Computed values

With r2SCAN, we obtain for LaRh6Ge4 in P-6m2 a formation energy of -0.79 eV/atom.
Calculations on CrVO4-type thallium(III) phosphate with r2SCAN+rVV10 yield a formation energy of -1.81 eV/atom.
With PBE, we obtain for B2 IrAl in Pm-3m a formation energy of -0.93 eV/atom. Measurements on it find a formation enthalpy of -185 kJ/mol, or -0.961 eV per atom (give or take 0.018, by direct synthesis calorimetry).
With r2SCAN+D4, we obtain for PbFCl-type yttrium oxychloride a formation energy of -3.49 eV/atom. In the lab, it shows a formation enthalpy of -1005 kJ/mol (powder, 298 K, solution calorimetry in 4 N HCl).
With r2SCAN, we obtain for Ru₄B₅ in P6₃/mmc a formation energy of -0.36 eV/atom.
With r2SCAN, we obtain for NdAuO₂ in P6₃/mmc a formation energy of -2.30 eV/atom.
Calculations on BiNbO₃Cl₂ in C2/m with HSE06+D3 yield a formation energy of -1.81 eV/atom.
Calculations on Gd₃O₄Br in R3̄m with BEEF-vdW yield a formation energy of -3.25 eV/atom.